A thin (110)-oriented layer of Al₄CoRh₅ (~8 Å thick) was studied in DFT (PBEsol), where its lattice constant a equals 4.172 Å, its lattice constant b equals 14.92 Å, its mean distance to the nearest neighbour equals 2.512 Å and its height between the outermost atoms equals 6.475 Å.
Within DFT (PBEsol), a silicon substitutional on gallium (SiGa) in GaZn₂Ir₄Mg (space group #123) (1 in every 4 substituted) is found to have a density of states within about 0.4 eV of the Fermi level of 0.520 states/eV per atom.
Within DFT (PBEsol), Al₂S₃ (space group #109) is found to have a volume of 23.6 Å³/atom.
The (010) surface of CdHg4Te5 (space group Imm2) (11.5 Å film) was studied in r2SCAN meta-GGA, where its surface energy equals 0.16 J/m2.
the ScSeS (001) surface (space group #12) (film 20.2 angstroms in thickness) was studied in r2SCAN meta-GGA, where its surface energy equals 0.38 J/m2.
Measurements on undoped MgNa4Ge2Se6 (C2) find a band gap of 2.53 eV (UV-vis-NIR diffuse reflectance). Within evGW0@r²SCAN, a lithium substitutional on sodium (LiNa) (site 4 of 4) in MgNa₄Ge₂Se₆ (space group #5) (1 in every 8 substituted) is found to have a theoretical widest gap near the Fermi level of 3.716 eV and a theoretical gap between filled and empty levels of 3.716 eV.
Within DFT (PBEsol), MoTi₃C₄ (space group #12) is found to have a theoretical band gap of 0.00 eV.
A magnesium substitutional on calcium (MgCa) in Au₄YCa₃ (space group #229) (1 in every 12 substituted) was studied in r²SCAN+SOC, where its density of states within about 0.4 eV of the Fermi level equals 0.538 states/eV per atom.